Q: What does RPBE give for dicalcium silicide (Ca2Si) (No. 225)?
A: The volume is 31.6 Å³ per atom.

Q: What does revPBE give for YCu (No. 221)?
A: The volume is 21.1 Å³ per atom.

Task: estimate the PET-MAD-S 1.6 (machine-learned potential) result for zinc-blende BP (F-43m).
Answer: volume 11.7 Å³ per atom
In the lab, it shows a volume of 11.77 Å³/atom (diffraction).

Task: estimate the PBE result for Ti2RuCu (No. 123).
Answer: volume 14.6 Å³ per atom

Q: What does rev-vdW-DF2 give for rock-salt yttrium monosulfide (-1.6% biaxial strain in the (001) plane)?
A: The volume is 20.2 Å³ per atom.
In experiments on unstrained YS (Fm-3m), the volume is 20.65 Å³/atom (diffraction).

Q: What does PBEsol give for rock-salt strontium telluride (+1.2% biaxial strain in the (111) plane)?
A: The volume is 36.5 Å³ per atom.

Task: estimate the PET-OMAD-S (machine-learned potential) result for Zr3NbC4 (No. 221).
Answer: volume 12.2 Å³ per atom

Task: estimate the GFN1-xTB (tight binding) result for β-tin Si (I41/amd).
Answer: volume 16.8 Å³ per atom
Measurements on Si (Fd-3m) find a volume of 20.02 Å³/atom (300 K, diffraction).